{"formula": "EuNb2O6", "sg": "No. 123", "case": "uniaxial ε_[001] = +2%, ε⊥ = 0", "xc": "GGA-PBEsol", "remark": "doubtful", "electronic DOS in a window of about ±0.2 eV centered on the Fermi energy [states/eV per atom]": 0.562, "spin polarization near the Fermi level [%]": 79.89}
{"formula": "Mn2GaAlPb2", "sg": "No. 99", "xc": "WC", "remark": "doubtful: the result may owe much to the strain of another method's geometry", "electronic DOS in a window of about ±0.2 eV centered on the Fermi energy [states/eV per atom]": 0.710, "spin polarization near the Fermi level [%]": -29.33, "largest atomic spin magnetic moment [μ_B]": 3.052}
{"formula": "TaNb2N3", "sg": "No. 71", "xc": "revPBE", "electronic DOS in a window of about ±0.2 eV centered on the Fermi energy [states/eV per atom]": 0.462}
{"formula": "diplatinum silicide", "sg": "No. 194", "case": "at 3 GPa", "xc": "GGA-PBEsol", "electronic DOS in a window of about ±0.2 eV centered on the Fermi energy [states/eV per atom]": 0.401}
{"formula": "Mn3Ir2Al3", "sg": "P-6m2", "case": "-2% uniaxial strain along [0001]", "xc": "GGA-PBE", "electronic DOS in a window of about ±0.2 eV centered on the Fermi energy [states/eV per atom]": 0.563, "spin polarization near the Fermi level [%]": -25.30, "largest atomic spin magnetic moment [μ_B]": 3.219, "energy relative to the unstrained structure [meV/atom]": 4.987, "uniaxial stress σ (positive in tension) [GPa]": -5.931}
{"formula": "NiAl7", "sg": "No. 139", "case": "(001) biaxial strain, ε = +3.6%", "xc": "DFT-LDA", "electronic DOS in a window of about ±0.2 eV centered on the Fermi energy [states/eV per atom]": 0.333, "mean in-plane stress (negative in compression) [GPa]": 7.215}
{"formula": "fcc nickel", "experiment": "shear modulus 76 GPa (electroformed), Young's modulus 210 GPa (approximate), C11 248.1 GPa (fcc, 298 K)", "xc": "GGA-PBEsol", "electronic DOS in a window of about ±0.2 eV centered on the Fermi energy [states/eV per atom]": 1.630, "average Fermi velocity [10⁵ m/s]": 2.920, "spin polarization near the Fermi level [%]": -79.17, "VRH shear modulus G [GPa]": 109.9, "Young's modulus (Voigt–Reuss–Hill average) [GPa]": 284.6, "stiffness matrix element C11 [GPa]": 322.6}
{"formula": "TiTaC2", "sg": "No. 123", "xc": "GGA-PBEsol", "electronic DOS in a window of about ±0.2 eV centered on the Fermi energy [states/eV per atom]": 0.295, "average Fermi velocity [10⁵ m/s]": 6.871}
{"formula": "Cu3Al5", "sg": "No. 6", "case": "uniaxial strain ε = +1% along [100]", "xc": "GGA-PBEsol", "electronic DOS in a window of about ±0.2 eV centered on the Fermi energy [states/eV per atom]": 0.308}
{"formula": "Ca2PbSnO6", "sg": "No. 123", "xc": "revPBE+D3(BJ)", "remark": "doubtful", "electronic DOS in a window of about ±0.2 eV centered on the Fermi energy [states/eV per atom]": 0.022}
{"formula": "WReS2Te2", "sg": "No. 187", "case": "at 1 GPa", "xc": "rev-vdW-DF2", "electronic DOS in a window of about ±0.2 eV centered on the Fermi energy [states/eV per atom]": 0.340}
{"formula": "TiPt3Si3Ge", "sg": "No. 6", "case": "uniaxial strain ε = -1% along [010]", "xc": "GGA-PBE", "electronic DOS in a window of about ±0.2 eV centered on the Fermi energy [states/eV per atom]": 0.550}
{"formula": "SrZn2Ge2", "sg": "No. 139", "case": "(001) biaxial strain, ε = -2%", "xc": "r²SCAN", "electronic DOS in a window of about ±0.2 eV centered on the Fermi energy [states/eV per atom]": 0.220, "energy relative to the unstrained structure [meV/atom]": 6.296, "mean in-plane stress (negative in compression) [GPa]": -2.546}
{"formula": "Hf2CoPtSi4", "sg": "No. 6", "case": "+4.5% biaxial strain parallel to (001), zero out-of-plane strain", "xc": "GGA-PBE", "electronic DOS in a window of about ±0.2 eV centered on the Fermi energy [states/eV per atom]": 0.451}
{"formula": "AuCu3-type ScIn3", "case": "(111) biaxial strain, ε = -1%", "xc": "GGA-PBEsol", "remark": "doubtful", "electronic DOS in a window of about ±0.2 eV centered on the Fermi energy [states/eV per atom]": 0.507, "average Fermi velocity [10⁵ m/s]": 5.721}
{"formula": "Mn4NiZn5", "sg": "No. 65", "xc": "GGA-PBEsol", "electronic DOS in a window of about ±0.2 eV centered on the Fermi energy [states/eV per atom]": 0.604, "spin polarization near the Fermi level [%]": -51.56, "largest atomic spin magnetic moment [μ_B]": 2.715}
{"formula": "PtMn3", "sg": "Pm-3m", "experiment": "ordered moment 3 μB (for Mn, give or take 0.3, at 77 K, by neutron diffraction, on a powder)", "xc": "GGA-PBE", "remark": "not the ground state", "electronic DOS in a window of about ±0.2 eV centered on the Fermi energy [states/eV per atom]": 1.178, "spin polarization near the Fermi level [%]": 15.70, "largest atomic spin magnetic moment [μ_B]": 0.670}
{"formula": "bismuth oxytelluride", "sg": "No. 139", "xc": "GGA-PBEsol", "electronic DOS in a window of about ±0.2 eV centered on the Fermi energy [states/eV per atom]": 0.054}
{"formula": "CrNbN2", "sg": "R-3m", "case": "at 20 GPa", "xc": "GGA-PBE", "electronic DOS in a window of about ±0.2 eV centered on the Fermi energy [states/eV per atom]": 0.466, "average Fermi velocity [10⁵ m/s]": 5.331, "spin polarization near the Fermi level [%]": -10.73, "largest atomic spin magnetic moment [μ_B]": 1.860}
{"formula": "HfMo", "sg": "No. 187", "xc": "PW91", "electronic DOS in a window of about ±0.2 eV centered on the Fermi energy [states/eV per atom]": 0.843}
{"formula": "Al2Ir", "sg": "No. 123", "xc": "GGA-PBEsol", "electronic DOS in a window of about ±0.2 eV centered on the Fermi energy [states/eV per atom]": 0.320}
{"formula": "GaSb", "sg": "P4/mmm", "xc": "PBE+D3(BJ)", "electronic DOS in a window of about ±0.2 eV centered on the Fermi energy [states/eV per atom]": 0.467, "average Fermi velocity [10⁵ m/s]": 10.66}
{"formula": "AgBi3", "sg": "No. 221", "xc": "GGA-PBE", "electronic DOS in a window of about ±0.2 eV centered on the Fermi energy [states/eV per atom]": 0.754}
{"formula": "PtTe", "sg": "No. 166", "case": "+1.5% biaxial strain parallel to (0001), zero out-of-plane strain", "xc": "rev-vdW-DF2", "electronic DOS in a window of about ±0.2 eV centered on the Fermi energy [states/eV per atom]": 0.492, "average Fermi velocity [10⁵ m/s]": 7.515, "energy relative to the unstrained structure [meV/atom]": 6.567, "mean in-plane stress (negative in compression) [GPa]": 2.911}